Computed values

Formula & Space group & Case & Method & Remark & Result & observed \\
\hline
ordered In$_{0.4}$Ga$_{0.6}$P$_{0.2}$Sb$_{0.8}$ & #160 & -3% equibiaxial strain in (10$\bar{1}$0), other strain components zero & DFT (PBE) & doubtful: the k-mesh, or the interpolation on it, may be too coarse & DOS near E$_{F}$ (about ±0.2 eV) 0.079 states/eV per atom & - \\
ordered Cd$_{0.5}$Zn$_{0.5}$Cl$_{2}$ & #12 & (100) plane strained biaxially by +2.4% & PBE+D3(BJ) & - & elastic strain energy 5.899 meV atom⁻¹; average in-plane stress (tensile positive) 1.835 GPa & - \\
C54 RuAl$_{2}$ & - & [100] axis strained uniaxially by +2% & AM05 & - & cell volume per atom 14 Å3/atom & - \\
BaSrFeBiO$_{6}$ & #216 & uniaxial ε_[110] = +1%, ε$_{⊥}$ = 0 & DFT (PBEsol) & not the ground state & maximum local spin moment 2.287 μ_B; elastic strain energy 0.345 meV atom⁻¹; stress along the uniaxial loading direction (positive for tension) 1.230 GPa & - \\
NaAlNBr & R3m & - & rev-vdW-DF2 & - & a-axis lattice constant 3.894 Å; lattice constant c 21.22 Å; mass per unit volume 2.572 g cm⁻³; average nearest-neighbor distance 2.120 Å & - \\
Zr4CSb4 & I4/mmm & - & DFT (PBEsol) & - & cell volume per atom 30 Å3/atom & - \\
ordered W$_{0.5}$Mo$_{0.5}$SeTe & #187 & (0001) plane strained biaxially by +1.5% & rSCAN & doubtful: the gap is so narrow that the bands may be inverted & hole eff. mass (directional harmonic avg.) 0.591 m_e & - \\
ZrTiO4 & Cmmm & +3.6% biaxial strain in the (001) plane & vdW-DF-cx & - & computed direct band gap 2.311 eV & unstrained ZrTiO4 (alloy, Pbcn): band gap = 3.65 eV (diffuse reflectance at room temperature) \\
Sn$_{2}$CSi & #160 & - & DFT (r2SCAN) & - & DOS near E$_{F}$ (about ±0.2 eV) 0.177 states/eV per atom; mean Fermi speed 3.962 10⁵ m/s & - \\
Li$_{2}$MnV$_{3}$O$_{8}$ & #160 & - & DFT (PBE) & - & cell volume per atom 10 Å3/atom & - \\
La2FeBiO6 & R-3 & - & CHGNet 0.3.0 (machine-learned potential) & not the ground state & wavenumber of the lowest-lying optical phonon at the Brillouin zone centre (negative if imaginary) -32.25 cm^-1 & - \\
SrZrO$_{2}$Se & #123 & at the lattice parameters of SrZrO$_{2}$S & GW (G0W0@PBEsol) & - & computed direct band gap 3.119 eV & - \\
AgCoAsO$_{4}$ & #14 & - & PBE+U & - & maximum local spin moment 2.710 μ_B & - \\
Ba$_{2}$HfPbO$_{6}$ & #123 & - & MACE-MPA-0 (machine-learned potential) & - & bulk elastic modulus 132 GPa & - \\
anatase TiO2 & I41/amd & - & DFT (r2SCAN) & - & computed direct band gap 2.865 eV & smallest direct gap = 3.5 eV (anatase) \\
LuTaSe$_{4}$ & #115 & - & DFT (PBEsol) & - & mass per unit volume 8.058 g cm⁻³; average nearest-neighbor distance 2.652 Å; a-axis lattice constant 4.530 Å; lattice constant c 6.747 Å; average distance from the Se site to its first coordination shell 2.966 Å & - \\
SnSi$_{2}$CGe$_{2}$ & #44 & [010] axis strained uniaxially by +0.8% & PET-OMAD-S (machine-learned potential) & - & elastic strain energy 0.530 meV atom⁻¹; stress along the uniaxial loading direction (positive for tension) 1.139 GPa & - \\
LiBiO$_{2}$ & #99 & - & r2SCAN+D4 & - & cell volume per atom 14 Å3/atom & LiBiO2 (Ibam): volume = 14.51 Å³/atom (diffraction) \\
RuCoNi & #107 & - & PET-OMat-S (machine-learned potential) & without LO-TO splitting & highest-frequency Γ mode without LO–TO splitting 253 cm^-1 & - \\
CuSc$_{2}$Al$_{3}$O$_{8}$ & #1 & - & MACE-MPA-0 (machine-learned potential) & doubtful; without LO-TO splitting & highest-frequency Γ mode without LO–TO splitting 706 cm^-1 & - \\
ordered LiTa$_{0.5}$Nb$_{0.5}$O$_{3}$ & #148 & (0001) plane strained biaxially by +2% & LAK & doubtful & hole eff. mass (directional harmonic avg.) 1.814 m_e & - \\
HfZr$_{5}$N$_{6}$ & #10 & (001) plane strained biaxially by +1.2% & PET-OMat-S (machine-learned potential) & - & elastic strain energy 4.088 meV atom⁻¹; average in-plane stress (tensile positive) 4.534 GPa & - \\
B1 TaC & - & - & WC & without LO-TO splitting & highest-frequency Γ mode without LO–TO splitting 558 cm^-1 & - \\
AuCuO & #67 & - & DFT-LDA & - & a-axis lattice constant 6.022 Å; lattice constant c 4.174 Å; mass per unit volume 10.68 g cm⁻³; average nearest-neighbor distance 1.882 Å; shortest O–neighbor distance in the first coordination shell 1.812 Å & - \\